{"compound": "TaTiSi4", "space_group": "Amm2", "system": "(010) face, 7.1 Å thin film", "method": "r2SCAN", "work function [eV]": 4.75}
{"compound": "B11 TiAg", "space_group": "P4/nmm", "system": "(100) surface, 7.3 Å film", "method": "PBE", "work function [eV]": 3.60}
{"compound": "CuCo", "space_group": "P-6m2", "system": "(11-20) face, 8.6 Å thin film", "method": "PW91", "work function [eV]": 4.52}
{"compound": "cubic dititanium carbide", "system": "(001) face, 6.4 Å thin film", "method": "LDA", "work function [eV]": 3.95}
{"compound": "1T-titanium diselenide", "system": "free-standing 2D crystal, N = 3 layers", "method": "rev-vdW-DF2", "work function [eV]": 5.59}
{"compound": "iron diantimonide", "system": "(010)-cut slab, t ≈ 13 Å, outermost Sb atoms replaced with P", "method": "PBE", "work function [eV]": 4.63}
{"compound": "L12 MnNi3", "space_group": "Pm-3m", "system": "(111) surface, 6.1 Å film", "method": "PBEsol", "work function [eV]": 4.96}
{"compound": "RuSeTe", "space_group": "Pmn21", "system": "(100) face, 3.9 Å thin film", "method": "PBE", "work function [eV]": 4.77}
{"compound": "Ca2N", "space_group": "R-3m", "system": "(11-20) surface, 5.3 Å film", "method": "PBEsol", "work function [eV]": 2.43, "measured": "Ca2N (R-3m): work function 2.6 eV (photoemission)"}
{"compound": "indium", "space_group": "Im-3m", "system": "(111) face, 10.7 Å thin film", "method": "PBE", "work function [eV]": 3.75, "measured": "In (tetragonal, I4/mmm): work function 4.12 eV"}
{"compound": "LaLuTe6", "space_group": "Amm2", "system": "free-standing 2D crystal, N = 2 layers", "method": "PBE+D3(BJ)", "remark": "doubtful", "work function [eV]": 4.85}
{"compound": "Sn4CuPd3", "space_group": "P-3m1", "system": "(10-10) face, 10.7 Å thin film", "method": "optB88-vdW", "work function [eV]": 4.23}
{"compound": "Sn2CuAu", "space_group": "P-3m1", "system": "(10-10) face, 7.3 Å thin film", "method": "RPBE", "work function [eV]": 3.93}
{"compound": "Co2NiSi6", "space_group": "Immm", "system": "(100) surface, 3.8 Å film", "method": "PBEsol", "work function [eV]": 4.79}
{"compound": "MoTaC2", "space_group": "P-6m2", "system": "(11-20) face, 5.9 Å thin film", "method": "PBEsol", "work function [eV]": 4.21}
{"compound": "MnCdTe2", "space_group": "P-3m1", "system": "(11-20) face, 6.2 Å thin film", "method": "PBEsol", "work function [eV]": 4.80}